Simulation summary

wurtzite ZnS (space group P63mc), biaxially strained by +0.75% in the (0001) plane
functional: PET-OMAD-S (machine-learned potential)
cell volume per atom: 19.4 Å^3/atom
experiment: unstrained ZnS (P63mc): volume = 19.81 Å³/atom (diffraction)

Ag-Cu-Al compound AgCuAl3 (space group P3m1)
functional: DFT-LDA
cell volume per atom: 15.6 Å^3/atom

Ag3Pb (space group Pm-3m)
functional: GGA-PBE
cell volume per atom: 20.7 Å^3/atom

rock-salt PbS
functional: r²SCAN
cell volume per atom: 26.7 Å^3/atom
experiment: volume = 25.91 Å³/atom (150 K, diffraction)

α-GeTe (space group R3m), -1% biaxial strain in the (0001) plane
functional: r²SCAN
cell volume per atom: 27.7 Å^3/atom
experiment: unstrained GeTe (Fm-3m): volume = 27.27 Å³/atom (diffraction)

Ba (space group Im-3m)
functional: PET-OMat-S (machine-learned potential)
cell volume per atom: 63.9 Å^3/atom
experiment: volume = 62.50 Å³/atom (5 K, diffraction)

magnesium oxide (MgO) (space group Fm-3m), +1.6% [001] uniaxial strain
functional: GGA-PBEsol
cell volume per atom: 9.4 Å^3/atom
experiment: unstrained MgO (Fm-3m): volume = 9.35 Å³/atom (300 K, diffraction)

NaPF6 (space group Fm-3m)
functional: r²SCAN
remark: doubtful
cell volume per atom: 14.3 Å^3/atom
experiment: volume = 13.79 Å³/atom (diffraction)

Ta-Al-Ru compound TaAlRu2 (space group P4/mmm)
functional: r²SCAN
cell volume per atom: 14.5 Å^3/atom

diamond (C), under an applied pressure of 6 GPa
functional: PET-OMAD-S (machine-learned potential)
cell volume per atom: 5.5 Å^3/atom
experiment: C (Fd-3m) at ambient pressure: volume = 5.67 Å³/atom (313 K, diffraction)

AlB2-type TiB2
functional: GGA-PBE
cell volume per atom: 8.5 Å^3/atom
experiment: volume = 8.55 Å³/atom (diffraction)

InPS4 (space group I-4)
functional: GGA-PBEsol
cell volume per atom: 23.8 Å^3/atom
experiment: volume = 23.87 Å³/atom (diffraction)

titanium aluminum nitride (Ti2AlN) (space group P63/mmc), biaxially strained by +1% in the (0001) plane
functional: GGA-PBEsol
cell volume per atom: 13.0 Å^3/atom

Cu-Al compound CuAl5 (space group P4/mmm)
functional: GGA-PBEsol
cell volume per atom: 15.1 Å^3/atom

Li-Mg compound LiMg (space group P-6m2)
functional: GGA-PBEsol
cell volume per atom: 21.0 Å^3/atom

GaAl3N4 (space group P3m1)
functional: GGA-PBEsol
cell volume per atom: 10.7 Å^3/atom

NbMo2B6 (space group R-3m)
functional: GGA-PBE
cell volume per atom: 9.0 Å^3/atom

Y-Pt-Sn compound YPt2Sn (space group Fm-3m)
functional: LAK
cell volume per atom: 20.3 Å^3/atom

Nb-Mo-Ru compound Nb2MoRu (space group P4/mmm)
functional: GGA-PBE
cell volume per atom: 16.5 Å^3/atom

2H-InCuO2 (space group P63/mmc)
functional: PET-OMat-S (machine-learned potential)
cell volume per atom: 14.2 Å^3/atom
experiment: InCuO2 (R-3m): volume = 13.60 Å³/atom (diffraction)

ordered Mg0.5Zn0.5O (space group P-6m2), biaxially strained by +2% in the (0001) plane
functional: DFT-LDA
cell volume per atom: 11.0 Å^3/atom

MgAgAs-type SnAuSc
functional: DFT-LDA
cell volume per atom: 21.4 Å^3/atom
experiment: volume = 22.04 Å³/atom (diffraction)

zinc-blende GaAs, biaxially strained by +4.5% in the (001) plane
functional: CHGNet 0.3.0+D3(BJ) (machine-learned potential)
cell volume per atom: 22.7 Å^3/atom
experiment: unstrained GaAs (F-43m): volume = 22.59 Å³/atom (diffraction)

ordered Ti0.75Zr0.25N (space group P-6m2)
functional: r²SCAN
cell volume per atom: 10.1 Å^3/atom

sodium scandium sulfide (NaScS2) (space group R-3m)
functional: DFT-LDA
cell volume per atom: 19.0 Å^3/atom

chalcopyrite InAgSe2 (space group I-42d)
functional: GGA-PBEsol
cell volume per atom: 27.3 Å^3/atom
experiment: volume = 27.00 Å³/atom (diffraction)

ordered Ga0.5Al0.5P (space group R3m)
functional: DFT-LDA
cell volume per atom: 20.1 Å^3/atom

B2 CsBr
functional: LAK
cell volume per atom: 40.4 Å^3/atom

rock-salt CsF, biaxially strained by -2% in the (001) plane
functional: GGA-PBEsol
cell volume per atom: 25.7 Å^3/atom
experiment: unstrained CsF (Fm-3m): volume = 27.11 Å³/atom (diffraction)

ordered Hf0.5Zr0.5C (space group P4/nmm)
functional: MACE-MPA-0 (machine-learned potential)
cell volume per atom: 12.9 Å^3/atom

titanium tungsten nitride (TiWN2) (space group P-6m2)
functional: MACE-MPA-0 (machine-learned potential)
cell volume per atom: 9.8 Å^3/atom

antifluorite Na2Te
functional: AM05
cell volume per atom: 32.4 Å^3/atom
experiment: volume = 32.42 Å³/atom (diffraction)